Simulation summary

Q: What does EV93 give for Ba2 Cu1 O7 Si2 (P4̄2₁m)?
A: The computed widest gap in the density of states around E_F is 2.743 eV and the computed HOMO-LUMO energy gap ΔE_HL is 0.667 eV.

Task: estimate the DD-RSH-CAM result for a neutral selenium vacancy in ordered Mg₀.₇₅Cd₀.₂₅Se (P4̄3m) (32-atom cell).
Answer: computed widest gap in the density of states around E_F 3.267 eV and computed HOMO-LUMO energy gap ΔE_HL 3.267 eV

Measurements on HgTe (F-43m) find a band gap of 0 eV (a semimetal, at an unstated temperature).
Q: What does HSE06 give for cinnabar-type HgTe?
A: The computed widest gap in the density of states around E_F is 1.338 eV and the computed HOMO-LUMO energy gap ΔE_HL is 1.338 eV.

Measurements on TiS2 (P-3m1) find a band gap of 0.3 eV (give or take 0.1, an indirect gap, at an unstated temperature, by angle-resolved photoemission, on a nearly stoichiometric sample).
Task: estimate the HSE06 result for spinel TiS₂.
Answer: computed widest gap in the density of states around E_F 0.251 eV and computed HOMO-LUMO energy gap ΔE_HL 0.251 eV

Task: estimate the PBEsol result for ordered Ba₀.₅Sr₀.₅O (P6̄m2).
Answer: computed widest gap in the density of states around E_F 2.651 eV and computed HOMO-LUMO energy gap ΔE_HL 2.651 eV

Task: estimate the HSE06 result for sodium on the calcium site in Ca1 Cu1 S1 Te2 Y1 (Cmcm) (1 in 6).
Answer: computed widest gap in the density of states around E_F 1.121 eV and computed HOMO-LUMO energy gap ΔE_HL 0.000 eV

Q: What does WC give for tungsten on the tantalum site in In1 O4 Ta1 (C2/m) (1 in 6)?
A: The computed widest gap in the density of states around E_F is 2.984 eV and the computed HOMO-LUMO energy gap ΔE_HL is 0.268 eV.

Measurements on undoped YTiO3 (Pnma) find a band gap of 1.0 eV (Mott gap, approximate).
Q: What does PBE0-1/3 give for molybdenum on the titanium site in perovskite YTiO₃ (Pnma) (1 in 8) (remark: doubtful)?
A: The computed widest gap in the density of states around E_F is 3.957 eV.

Measurements on undoped Al2O3 (phase not stated) find a band gap of 8.8 eV (approximate).
Task: estimate the HSE06 result for Cl substituting for O (site 8 of 9) in Al2O3 (Pm) (1 in 18).
Answer: computed widest gap in the density of states around E_F 3.926 eV, computed HOMO-LUMO energy gap ΔE_HL 1.521 eV, total magnetic moment per cell 1 μB and largest atomic spin magnetic moment 0.112 μB

Experimentally, undoped S4 Si1 Tl4 (phase not stated) has a band gap of 2.2 eV.
Q: What does HSE06 give for cadmium on the thallium site (site 1 of 4) in S4 Si1 Tl4 (Cc) (1 in 16)?
A: The computed widest gap in the density of states around E_F is 1.151 eV, the computed HOMO-LUMO energy gap ΔE_HL is 0.721 eV, the total magnetic moment per cell is 1 μB and the largest atomic spin magnetic moment is 0.158 μB.

Task: estimate the HSE06 result for a neutral oxygen vacancy (next to 2 Ti and 1 Zr) in Ge1 O8 Ti2 Zr1 (C222) (72-atom cell).
Answer: computed widest gap in the density of states around E_F 3.224 eV and computed HOMO-LUMO energy gap ΔE_HL 0.954 eV

Q: What does LDA give for a neutral In vacancy (5-fold site) in In2Ga2S3Se3 (Cm) (30-atom cell)?
A: The computed widest gap in the density of states around E_F is 0.292 eV and the computed HOMO-LUMO energy gap ΔE_HL is 0.000 eV.